PBEsol predicts that Mn3V3Si2 (Pn-3m) (remark: doubtful) has a volume of 11.7 A^3/atom. HISS gives BaSr2FeSn2O9 (P-3m1) a volume of 12.8 A^3/atom. MACE-MPA-0 (machine-learned potential) predicts that ordered GaAs0.5Sb0.5 (C2/m) has a volume of 21.4 A^3/atom. LAK gives Ru5Pt3Al8 (Pm-3m) a volume of 13.7 A^3/atom. PBEsol predicts that NbMo3Co4Si4 (Pm) has a volume of 12.4 A^3/atom. PET-MAD-S 1.6 (machine-learned potential) gives ZrNH (F-43m) a volume of 10.5 A^3/atom. PET-OMAD-S (machine-learned potential) gives Ta2MoN3 (P-62m) a volume of 11.0 A^3/atom. r2SCAN gives ordered KC2N2I0.5Br0.5 (C2/m) a volume of 24.3 A^3/atom. MACE-MPA-0+D3(BJ) (machine-learned potential) gives CaTi2O5 (P-1) a volume of 12.3 A^3/atom. PBEsol gives NiAu2Zn (P4mm) a volume of 14.3 A^3/atom. r2SCAN predicts that ordered Hg0.4Zn0.6S (Cm) has a volume of 22.0 A^3/atom. PET-OMat-S (machine-learned potential) gives Y2NiSi2 (C2/m) a volume of 19.0 A^3/atom. PBEsol predicts that Y3LuW4N12 (C2) has a volume of 14.5 A^3/atom. MACE-MPA-0 (machine-learned potential) predicts that Sc5GaTe4 (I4/m) has a volume of 24.7 A^3/atom. r2SCAN gives InGa3AsSb3 (Cm) a volume of 28.9 A^3/atom. PBEsol gives ZrNbPd12Sb2 (I4/mmm) a volume of 15.6 A^3/atom. PBEsol gives In3Al2Sb5 (Imm2) a volume of 32.3 A^3/atom. PBEsol+D3 gives Tl2AlGaSe4 (I-42m) a volume of 25.1 A^3/atom. EAM (force field) predicts that vanadium metal (V) (Fd-3m) has a volume of 14.4 A^3/atom. Experimentally, V (Im-3m) has a volume of 13.78 Å³/atom (diffraction). PBEsol gives LaLu3O6 (Cm) a volume of 13.5 A^3/atom. r²SCAN+rVV10 predicts that Ti2CrZn (P4/mmm) has a volume of 14.5 A^3/atom. PBEsol gives TiMnTe8 (P422) a volume of 27.6 A^3/atom. r²SCAN+rVV10 predicts that Sc2RuNi (Fm-3m) has a volume of 15.7 A^3/atom. PET-OMAD-S (machine-learned potential) predicts that LuInSe2 (Cm) has a volume of 26.1 A^3/atom.